First-principles data

Crystal	System	expt.	Theory	Ionization energy [eV]
ZB indium(III) phosphide(110) surface	film thickness 12.6 Å	ionisation energy 5.69 eV ((110) face, photoelectric threshold)	WC	5.17